We ran SCAN+rVV10 on ScTiHfN (space group P-3m1) and found that its cell volume per atom is 16 Å³/atom.

Experiment gives LaIrSi (P213) at ambient pressure a volume of 21.47 Å³/atom (diffraction). When LaIrSi (space group P213) (at p = 1 GPa) is calculated with PBEsol, the cell volume per atom is 21 Å³/atom.

We ran r²SCAN on Pt3Mn4 (space group R3) (at p = 5 GPa) (remark: not the ground state; doubtful) and found that its cell volume per atom is 15 Å³/atom.

We ran r²SCAN on VMnAl2 (space group P4/mmm) ((001) biaxial strain, ε = +1.5%) (remark: doubtful) and found that its cell volume per atom is 14 Å³/atom.

We ran PET-OMat-S (machine-learned potential) on Rb2K2ZnP2 (space group R-3m) (+3.6% [1-100] uniaxial strain) and found that its cell volume per atom is 38 Å³/atom.

We ran r²SCAN on NiPdZn10 (space group Imm2) and found that its cell volume per atom is 13 Å³/atom.

When AgSn2Sb (space group P2/m) (P2/m order with 67% unlike pairs) is calculated with PBEsol, the cell volume per atom is 26 Å³/atom.

When Sr3Pb5O8 (space group Cm) is calculated with r²SCAN, the cell volume per atom is 18 Å³/atom.

We ran PET-OMat-S (machine-learned potential) on Ca8Ir (space group Fm-3m) and found that its cell volume per atom is 39 Å³/atom.

We ran PBEsol on Ti2CrN3 (space group I4/mmm) (-1.5% biaxial strain in the (001) plane) and found that its cell volume per atom is 9 Å³/atom.

When LiGaC4N4 (space group P-43m) is calculated with SCAN+rVV10, the cell volume per atom is 20 Å³/atom.

As measured, unstrained Ag3In (Pm-3m) has a volume of 17.79 Å³/atom (diffraction). We ran r²SCAN on alpha′-Ag3In (+1.2% [110] uniaxial strain) and found that its cell volume per atom is 18 Å³/atom.

We ran BEEF-vdW on AlAu7 (space group P2/m) and found that its cell volume per atom is 18 Å³/atom.

We ran r²SCAN on Ag4ZnCdO8 (space group F-43m) and found that its cell volume per atom is 13 Å³/atom.

Measurements on unstrained GaN (P63mc) find a volume of 11.52 Å³/atom (diffraction). When rock-salt GaN (space group Fm-3m) (+1.5% biaxial strain in the (110) plane) is calculated with r2SCAN+rVV10, the cell volume per atom is 10 Å³/atom.

We ran r²SCAN on TaMnNi5Rh (space group Pmmm) (-0.8% [010] uniaxial strain) and found that its cell volume per atom is 12 Å³/atom.